In(SeO3)(OH) in P-1 / r2SCAN meta-GGA / volume: 13.1 A^3/atom
GeSnSe (Ge fraction 0.5) in Pnma, random mixed crystal / r2SCAN+rVV10 / volume: 25.5 A^3/atom
La2Sn1.5Zr0.5O7 in Fd-3m, random mixed crystal / r2SCAN meta-GGA / volume: 14.1 A^3/atom
V0.25Ti0.75B2 in P6/mmm, random mixed crystal / r2SCAN meta-GGA / volume: 8.3 A^3/atom
CaV0.5Fe0.5O3 in Pnma, random mixed crystal / r2SCAN+U / volume: 11.2 A^3/atom
Co0.25Zn0.75Pt in P4/mmm, random mixed crystal / r2SCAN meta-GGA / volume: 14.0 A^3/atom
CoZrF6 (cobalt hexafluorozirconate) in R-3m / r2SCAN+U / volume: 16.5 A^3/atom [measured: CoZrF6 (R-3): volume = 15.07 Å³/atom (diffraction)]
CaV0.5Sn0.5O3 in Pnma, random alloy / r2SCAN+U / volume: 11.6 A^3/atom